Simulation summary

When Cd5SSe4 (I4/mmm) is calculated with DFT-PBEsol, the volume is 22 Å³ per atom. When HgSe (C2) is calculated with rVV10, the volume is 28 Å³ per atom. Experimentally, HgSe (F-43m) has a volume of 27.98 Å³/atom (diffraction).